{"compound": "orthorhombic AlIn₂ScN₄", "space_group": "Cmmm, orthorhombic", "system": "4.5 GPa", "method": "mBJ", "theoretical band-gap energy [eV]": 2.12}
{"compound": "CrAuSe4", "space_group": "P2/m", "method": "PBEsol+DMFT", "theoretical band-gap energy [eV]": 0.25}
{"compound": "tetragonal GaIn₄P₄As", "space_group": "I4̄m2, tetragonal", "method": "r2SCAN+D3(BJ)-ATM", "theoretical band-gap energy [eV]": 0.94}
{"compound": "In3AlSbP3", "space_group": "Pmm2", "method": "hybrid DFT (HSE06)", "theoretical band-gap energy [eV]": 1.20}
{"compound": "TiNb3Cu2Al6", "space_group": "R3m", "method": "hybrid DFT (HSE06)", "theoretical band-gap energy [eV]": 0.00}
{"compound": "trigonal GeSi₂", "space_group": "P3̄m1, trigonal", "system": "1.5 GPa", "method": "GFN1-xTB (tight binding)", "theoretical band-gap energy [eV]": 0.41}
{"compound": "tetragonal Zn₂Ca₇SrBa₂", "space_group": "I4mm, tetragonal", "system": "constrained to the Ba₂SrCa₇Mg₂ lattice", "method": "hybrid DFT (HSE06)", "theoretical band-gap energy [eV]": 0.00}
{"compound": "monoclinic GaAlInSc₂N₅", "space_group": "Cm, monoclinic", "method": "DFT (PBEsol)", "theoretical band-gap energy [eV]": 1.82}
{"compound": "Hf2BC", "space_group": "Amm2", "method": "r2SCAN+SOC", "theoretical band-gap energy [eV]": 0.00}
{"compound": "orthorhombic LaCN₂F", "space_group": "Cmcm, orthorhombic", "method": "M08-SO", "theoretical band-gap energy [eV]": 6.48}
{"compound": "orthorhombic ordered Mg₀.₂₅Cd₀.₂₅Zn₀.₅", "space_group": "Cmmm, orthorhombic", "method": "BEEF-vdW", "theoretical band-gap energy [eV]": 0.00}
{"compound": "MAX-phase GaTa₂C", "system": "biaxial ε∥ = -2.4%, (0001) plane", "method": "r2SCAN+rVV10", "theoretical band-gap energy [eV]": 0.00}
{"compound": "V5Pb", "space_group": "Cmmm", "method": "hybrid DFT (HSE06)", "theoretical band-gap energy [eV]": 0.00}
{"compound": "wurtzite InP", "space_group": "P6₃mc, hexagonal", "system": "biaxial ε∥ = -0.8%, (112̄0) plane", "method": "DSH", "theoretical band-gap energy [eV]": 1.48, "observed": "InP (P63mc): band gap = 1.42 eV (nanostructure, 300 K, photoluminescence)"}
{"compound": "In2AlGaS4", "space_group": "C2", "method": "hybrid DFT (HSE06)", "theoretical band-gap energy [eV]": 0.90}
{"compound": "tetragonal Al₂SrTe₄", "space_group": "I422, tetragonal", "system": "biaxial ε∥ = -1.5%, (001) plane", "method": "hybrid DFT (HSE06)", "theoretical band-gap energy [eV]": 2.19}